At the HSE06 level, hafnium dioxide in Pbcn, orthorhombic ([001] axis strained uniaxially by -1.5%) shows a volume of 12 Å³ per atom. When unstrained HfO2 (P21/c) is measured, the volume is 11.53 Å³/atom (diffraction).